## Sc3MgSb3Te (space group P4/mmm)
r²SCAN results
volume: 26 Å³ per atom

## monoclinic CsTlTi2O5 (space group Cm)
HSE results
volume: 18 Å³ per atom

## Rh2Hf3O9 (space group C2/c)
r²SCAN results
volume: 12 Å³ per atom

## tetragonal Ba2Nb2O5N (space group I4/mmm)
r²SCAN results
volume: 14 Å³ per atom

## tetragonal RhAu2Al2 (space group I4/mmm)
r²SCAN results
volume: 15 Å³ per atom

## tetragonal Ba3O(O2)2 (space group I4/mmm)
r²SCAN results
volume: 18 Å³ per atom

## tetragonal Sr15Cu32MgO32 (space group P-4m2)
B3LYP results
volume: 15 Å³ per atom

## spinel Er2CdS4
r²SCAN results
volume: 25 Å³ per atom
experimental value: volume = 24.42 Å³/atom (diffraction)